Calculated properties

AlAuB₄ [P6/mmm, hexagonal] / mBEEF / atomic volume: 9.3 Å^3/atom
Cr₃Mg₄Al₄ [Cm, monoclinic] / GGA-PBEsol / atomic volume: 16.7 Å^3/atom
Zn₂HgS₂Te [I-4m2, tetragonal], at p = 3 GPa / r²SCAN / atomic volume: 23.5 Å^3/atom
LaTaO4 [Cmc21], -3% uniaxial strain along [100] / r²SCAN / atomic volume: 13.6 Å^3/atom [measured: unstrained LaTaO4 (Cmc21): volume 13.63 Å³/atom (diffraction)]